First-principles data

compound; symmetry; case; functional; remark; result; experiment
anti-NiAs-type NbN; -; (11-20) in-plane biaxial strain of +1%; HSE06 hybrid DFT; -; "mean density of states in a window of roughly ±0.2 eV centred on EF 0.127 states/eV per atom; strain energy per atom 4.721 meV per atom; average in-plane stress (σxx + σyy)/2 (tensile > 0) 7.275 GPa"; -
ZnMoO4; P21/c; -1% biaxial strain in the (001) plane; r2SCAN meta-GGA; -; "unit cell dimension a 5.950 Å; b 10.14 Å; unit-cell edge length c 11.86 Å; density 2.408 g cm⁻³; average nearest-neighbor distance 1.785 Å; shortest Mo–neighbor distance in the first coordination shell 1.760 Å"; unstrained ZnMoO4 (P-1): density 4.34 g/cm³
ScRhZnAu; Pmmm; -; rev-vdW-DF2; doubtful: it includes the strain energy of another functional's geometry; E_f -0.7 eV atom⁻¹; -
orthorhombic Li2AgAuTiS4; I222; -; HSE06 hybrid DFT; doubtful: it includes the strain energy of another functional's geometry; ΔE_mix vs. I-42m Li2Ag2TiS4 and I-42m Li2Au2TiS4 -0.668 meV per atom; -
rhombohedral YOBr; R-3m; -; PBEsol+D3(BJ); -; E_f -3.2 eV atom⁻¹; -
tetragonal Li2BaS2; I4/mmm; -; r2SCAN meta-GGA; -; cell volume per atom 20 Å³/atom; -
monoclinic Ba2Er2O5; C2/m; (010) in-plane biaxial strain of +2.25%; mBEEF; -; magnetic moment per atom 0.7 μ_B/atom; -
cubic KRhO2; Fd-3m; -; TPSS; doubtful: it includes the strain energy of another functional's geometry; E_f -1.0 eV atom⁻¹; -
Ge3Si; P3m1; -2% biaxial strain in the (0001) plane; GW (G₀W₀@HSE06); -; calculated band gap 0.8 eV; -
Zr2HfN; P63/mmc; -; r²SCAN+D3(BJ)-ATM; -; mean density of states in a window of roughly ±0.2 eV centred on EF 0.834 states/eV per atom; -
tetragonal NiInCu2; I-4m2; -; HSE06 hybrid DFT; -; cell volume per atom 14 Å³/atom; -
monoclinic BiAsTe3; Cm; -; HSE06+D3(BJ); -; "calculated minimum direct band gap 0.516 eV; harmonic average of the effective mass of holes over crystal directions 0.165 m_e"; -
orthorhombic Cd3Hg2S4Te; Imm2; -; r2SCAN meta-GGA; doubtful: the gap is so narrow that the bands may be inverted; harmonic average of the effective mass of holes over crystal directions 0.155 m_e; -
tetragonal BeZnSn2As4; I-4; -; DFT (PBEsol); -; cell volume per atom 23 Å³/atom; -
tetragonal BaSn2Ge2; I4/mmm; -; HSE06 hybrid DFT; -; mean density of states in a window of roughly ±0.2 eV centred on EF 0.323 states/eV per atom; -
tetragonal Cs2CdCl2Br2; I4/mmm; -; DFT (PBEsol); -; "G_VRH 7.07 GPa; Hill Young's modulus EH 18.76 GPa; elastic modulus C11 36.17 GPa; elastic modulus C12 10.05 GPa; elastic modulus C13 9.92 GPa"; -
trigonal Al3NPAs; P3m1; -; r2SCAN meta-GGA; -; "unit cell dimension a 3.661 Å; unit-cell edge length c 9.079 Å; density 3.164 g cm⁻³; average nearest-neighbor distance 2.147 Å; shortest P–neighbor distance in the first coordination shell 2.294 Å; first-shell P bond distance (max.) 2.345 Å"; -
orthorhombic TeO2; Fdd2; (001) in-plane biaxial strain of +1%; r2SCAN meta-GGA; without LO-TO splitting; highest-frequency Γ mode without LO–TO splitting 757 cm^-1; unstrained TeO2 (P43212): highest zone-centre phonon 786 cm⁻¹ (single crystal, 85 K, Raman scattering)
hexagonal LaCu2Ga3; P6/mmm; -; optB88-vdW; -; cell volume per atom 18 Å³/atom; -
Ti2Ru6B; Fm-3m; -; r²SCAN+SOC; -; mean density of states in a window of roughly ±0.2 eV centred on EF 1.136 states/eV per atom; -
tetragonal ScAu4; I4/m; under uniaxial strain of +2.4% in the [110] direction, other dimensions fixed; HSE06 hybrid DFT; -; "mean density of states in a window of roughly ±0.2 eV centred on EF 0.236 states/eV per atom; strain energy per atom 5.976 meV per atom; stress along the uniaxial loading direction (positive for tension) 4.317 GPa"; -
Mg6Hf2ZrIn3; C2/m; -; DFT (PBEsol); -; "mean density of states in a window of roughly ±0.4 eV centred on EF 0.448 states/eV per atom; G_VRH 46.67 GPa; Hill Young's modulus EH 115.3 GPa; maximum zone-centre vibrational frequency of the computational cell 291.7 cm^-1; ΔE_mix vs. P4/mmm Mg2HfIn and P4/mmm Mg2ZrIn -0.049 meV per atom; VRH Poisson's ratio 0.235"; -
orthorhombic Ca4N2Se; Cmcm; -; HSE06 hybrid DFT; -; calculated band gap 1.8 eV; -
trigonal InGaSeTe; P3m1; (0001) in-plane biaxial strain of -0.5%; r²SCAN+D3(BJ); -; min. optical phonon freq. at Γ (imag. as negative) 16.03 cm^-1; -
trigonal TiSn2S3Se3; P3m1; fixed ZrSn2S3Se3 cell; HSE06+D3(BJ); without LO-TO splitting; highest-frequency Γ mode without LO–TO splitting 347 cm^-1; -
orthorhombic ordered Hf0.5Zr0.5O2; Cmmm; under biaxial strain of +1.5% in the (100) plane, other dimensions fixed; HSE06 hybrid DFT; -; calculated band gap 5.1 eV; -
Mn3ZnC; Pm-3m; -; r2SCAN meta-GGA; -; magnetic moment per atom 2.0 μ_B/atom; saturation moment per atom 0.948 μB (perovskite, printed per Mn atom)
PbNbNO2; I4cm; -; MACE-MPA-0 (machine-learned potential); doubtful: it relaxed to a cell whose proportions differ from the given one's by over 8%; E_f -1.5 eV atom⁻¹; -
orthorhombic ordered Ga0.5Al0.5Se; Pnma; -; r2SCAN meta-GGA; without LO-TO splitting; highest-frequency Γ mode without LO–TO splitting 419 cm^-1; -
tetragonal Fe6ZnSi; P4/mmm; -; PET-OMat-S (machine-learned potential); -; E_f -0.1 eV atom⁻¹; -
orthorhombic H5NBr2; Imm2; under 6 GPa pressure; mBEEF; -; calculated minimum direct band gap 5.742 eV; -
monoclinic Cd2MnI5Cl; Cm; -; DFT-LDA; -; highest spin magnetic moment among all atomic sites 4.500 μB; -